DFT results

La2C2As4ClF (Pm)
functional: PET-OMat-S (machine-learned potential)
atomic volume: 25.7 Å3/atom

AsSbSeTe2 (C2), at 1 GPa
functional: DFT (LDA)
atomic volume: 27.2 Å3/atom

Ir3Fe (P63/mmc)
functional: PET-OMat-S (machine-learned potential)
remark: not the ground state
atomic volume: 13.9 Å3/atom

Be2C3 (Pnnm)
functional: DFT-r2SCAN
atomic volume: 8.2 Å3/atom

CoPt3GeSi3 (Pm)
functional: DFT-r2SCAN
atomic volume: 14.5 Å3/atom

Nb3CoNi2Si3 (P3m1)
functional: DFT-PBEsol
atomic volume: 14.8 Å3/atom

Au2GeO3 (Imm2)
functional: DFT-r2SCAN
atomic volume: 15.1 Å3/atom

Mn2IrRh2PtAl2 (P-4m2)
functional: DFT-r2SCAN
atomic volume: 13.8 Å3/atom

LaY3Hf4O14 (R-3m)
functional: PET-MAD-S 1.6+D3(BJ) (machine-learned potential)
atomic volume: 13.2 Å3/atom

Pt7Pd2 (P-31m)
functional: DFT-PBEsol
atomic volume: 14.9 Å3/atom

Mg4SSe3 (Amm2), +3.6% biaxial strain in the (001) plane
functional: DFT-HSE06
atomic volume: 25.7 Å3/atom

RuAlO4 (P21/c)
functional: MACE-MPA-0 (machine-learned potential)
atomic volume: 10.1 Å3/atom

CaLa2Zn6 (P6/mmm)
functional: SG4
atomic volume: 21.4 Å3/atom

K2CdGeSe4 (I-4)
functional: DFT-r2SCAN
atomic volume: 30.8 Å3/atom

AuAg2Sn2 (Pmma)
functional: DFT-PBEsol
atomic volume: 20.9 Å3/atom

Al5P2AsSb2 (Imm2)
functional: DFT-PBEsol
atomic volume: 24.2 Å3/atom

V6Ru7 (R-3m)
functional: DFT-r2SCAN
atomic volume: 13.4 Å3/atom

scheelite-type zirconium orthosilicate, +1.5% biaxial strain in the (110) plane
functional: DFT-r2SCAN
atomic volume: 10.1 Å3/atom
expt.: unstrained ZrSiO4 (I41/a): volume = 9.81 Å³/atom (diffraction)

PuAl2 (Fd-3m)
functional: DFT-PBEsol
remark: not the ground state
atomic volume: 19.2 Å3/atom

HfTi5C4 (P3m1), at 4 GPa
functional: DFT-PBEsol
atomic volume: 12.2 Å3/atom

In2PbC (P63/mmc)
functional: DFT-PBEsol
atomic volume: 20.5 Å3/atom

hafnium sesquioxide (Hf2O3) (C2/m)
functional: DFT-r2SCAN
atomic volume: 12.9 Å3/atom

Li3RhH6 (C2/m)
functional: DFT-r2SCAN
atomic volume: 7.8 Å3/atom

Cu2ZnGeTe4 (I-4)
functional: optPBE-vdW
atomic volume: 28.6 Å3/atom